First-principles data

TiNiF6 in R-3
functional: r2SCAN+U
average volume per atom: 12.6 Å^3/atom

Pd13Te3 in Fd-3m
functional: r²SCAN
average volume per atom: 16.3 Å^3/atom
measured: volume = 15.88 Å³/atom (diffraction)

Lu2MnSe4 in Fd-3m
functional: r²SCAN
average volume per atom: 26.5 Å^3/atom

Sn2CuNiLa in P4/nmm
functional: r²SCAN
average volume per atom: 20.8 Å^3/atom

CuHf2Ge4 in Cmcm
functional: r2SCAN+rVV10
average volume per atom: 16.6 Å^3/atom
measured: volume = 16.57 Å³/atom (diffraction)

1T-TiTe2 in P-3m1
functional: vdW-DF3-opt2
average volume per atom: 26.3 Å^3/atom
measured: volume = 26.76 Å³/atom (diffraction)

Pt8Si2B in C2/m
functional: r²SCAN
average volume per atom: 15.1 Å^3/atom

Cu3NiO9P2 in P2_1/c
functional: r2SCAN+U
average volume per atom: 10.6 Å^3/atom